The (100) surface of CaFe2PAs (I4mm) (7.8 Å film) was studied in PBE (remark: doubtful), where its mean distance to the nearest neighbour equals 2.332 Å, its distance between the film's outermost nuclei equals 6.344 Å and its shortest distance between two atoms equals 2.092 Å. A neutral O vacancy (next to 2 Ge and 1 Ti) in TiGeO4 (P-421m) (24-atom cell, from the pure elements) was studied in PBE, where its formation energy equals 3.93 eV. Within PBE0, 2H-MoSe₂ is found to have a computed widest gap near the Fermi level of 1.945 eV and a computed gap between filled and empty levels of 1.945 eV. Experimentally, it has a band gap of 1.1 eV (2H, bulk, indirect). The (1 1 0) facet of rock salt NaCl (film thickness 4.0 Å) was studied in r²SCAN, where its electron affinity equals 1.58 eV. Experimentally, NaCl (Fm-3m) has an electron affinity of 0.5 eV (single crystal, from Ag vacuum threshold minus Ag contact barrier, internal photoemission threshold). Within PET-OMat-S (machine-learned potential), Co₂PtAl (Pmmm) (remark: without LO-TO splitting) is found to have a highest zone-center phonon frequency of 311 cm⁻¹. Within PET-OMAD-S (machine-learned potential), HfNb₂Zr₃C₃N₃ (P31m) is found to have a volume of 11.6 Å³ per atom. A neutral H interstitial in willemite-II Si3N4 (I-43d) (28-atom cell, from the pure elements) was studied in r2SCAN+rVV10 (remark: doubtful: it includes the strain energy of another functional's geometry), where its formation energy equals 3.70 eV. A Se_{Sb} center in ordered GaSb₀.₇₅P₀.₂₅ (P4̄3m) (dopant: Se, 8.33%) was studied in PBEsol, where its density of states within about 0.4 eV of the Fermi level equals 0.177 states/eV per atom. A neutral Te vacancy in Li3TlTe3 (Pm-3m) (28-atom cell) was studied in PBEsol (remark: doubtful), where its density of states within about 0.4 eV of the Fermi level equals 0.203 states/eV per atom. The (112̄0) facet of CsLuS₂ (R3̄m) (film thickness 4.0 Å) was studied in r²SCAN, where its mean distance to the nearest neighbour equals 2.820 Å, its distance between the film's outermost nuclei equals 2.867 Å and its shortest distance between two atoms equals 2.553 Å. The (1 1 0) facet of Li (Im3̄m) (film thickness 12.1 Å) was studied in PBEsol, where its density of states within about 0.2 eV of the Fermi level equals 0.515 states/eV per atom. Within r²SCAN, W3Mo (Cmmm) is found to have a density of states within about 0.2 eV of the Fermi level of 0.439 states/eV per atom and a mean Fermi velocity of 7.882 10⁵ m/s. Within PBE, the (1 0 0) facet of NbGa₃ (I4/mmm) (film thickness 7.7 Å) is found to have a surface energy of 1.51 J/m². Within PBEsol, the (0 0 1) facet of baddeleyite-type TiO₂ (P2₁/c) (film thickness 9.9 Å) is found to have an ionization potential of 7.69 eV. Experiment gives TiO2 (P42/mnm) an ionisation energy of 7.36 eV (single crystal, (001) face, photoelectron spectroscopy). Within RPBE, the (112̄0) facet of InAlAsBi (R3m) (film thickness 20.1 Å) is found to have a computed band gap of 0.27 eV. Within HSE03, the (112̄0) facet of TiSiC₂ (P3m1) (film thickness 9.7 Å) is found to have a computed band gap of 1.50 eV. The (10-11) surface of CoAl4 (R-3m) (7.3 Å film) was studied in PBE, where its net magnetic moment equals 0.09 μB per atom. Within SevenNet-0 (machine-learned potential), normal spinel MgIn₂O₄ is found to have a formation energy of -1.91 eV per atom. A V_{Bi} (q = 0) center in a sheet of BiScSeTe₂ (relative to the pure elements, supercell of 20 atoms) was studied in PBEsol, where its formation energy equals 1.62 eV. Within rev-vdW-DF2, ordered MoS₁.₅Se₀.₅ (C2/m) (remark: doubtful: it includes the strain energy of another functional's geometry) is found to have a formation energy of -0.94 eV per atom. The (112̄0) facet of ordered Mg₀.₂₅Cd₀.₅Zn₀.₂₅S (P3m1) (film thickness 8.0 Å) was studied in PBEsol, where its surface energy equals 0.41 J/m². Within MACE-MPA-0+D3(BJ) (machine-learned potential), a V_{Ga} (q = 0) center (site 1 of 3) in ordered In₀.₂₅Ga₀.₇₅Se (P3m1) (relative to the pure elements, supercell of 32 atoms) is found to have a formation energy of 2.41 eV. The (0 1 0) facet of ordered Hf₀.₅Ti₀.₅Ge (P2₁/m) (film thickness 9.5 Å) was studied in PET-OMAD-S (machine-learned potential), where its surface energy equals 1.65 J/m². Within PBE, a Si_{Al} center in ordered In₁.₅Al₀.₅O₃ (R3) (1/4 substitution) is found to have a lattice constant a of 5.400 Å, a lattice constant c of 14.26 Å, a mean distance from the doped site to its 6 nearest neighbours of 1.858 Å and a change in volume per atom of 0.303 %. Within WC, AgMg₂GaS₄ (Pmn2₁) (remark: doubtful: it includes the strain energy of another functional's geometry) is found to have a formation energy of -0.98 eV per atom. Within HSE06@PBE, the (0 1 0) facet of GaAlNP (Cm) (film thickness 8.7 Å) is found to have an ionization potential of 5.26 eV. Within HSEsol, a V_{Ge} (q = 0) center (site 3 of 5) in ordered Si₀.₅Ge₂.₅N₄ (Cc) (28 atoms/cell) is found to have a computed widest gap near the Fermi level of 1.748 eV, a computed gap between filled and empty levels of 1.079 eV, a net spin moment of the cell of 4 μB and a largest spin moment on one atom of 0.674 μB. The (112̄0) facet of SnCdTe₂ (R3̄m) (film thickness 6.7 Å) was studied in PBE, where its mean distance to the nearest neighbour equals 2.926 Å, its distance between the film's outermost nuclei equals 4.489 Å and its shortest distance between two atoms equals 2.855 Å. A neutral Ge-on-C antisite in Si2CGe (P3m1) (36-atom cell, from the pure elements) was studied in LDA (remark: doubtful: it includes the strain energy of another functional's geometry), where its formation energy equals -1.40 eV. Within r²SCAN, the (0001) facet of β-Sn₃N₄ (film thickness 8.6 Å) is found to have an electron affinity of 5.61 eV. HfZrTiWSi₈ (P2) was studied in PET-MAD-S 1.6 (machine-learned potential), where its shear modulus (Hill average) equals 104.8 GPa, its Young's modulus (Hill average) equals 252.2 GPa, its highest zone-centre vibration of the computed cell equals 416.8 cm⁻¹ and its energy of mixing from Hf2TiWSi8 and Zr2TiWSi8 in the C222 structure equals 0.134 meV/atom. A free-standing 2D crystal of SnGeH (outermost H replaced by Cl) was studied in PBE+SOC, where its ionization potential equals 6.10 eV.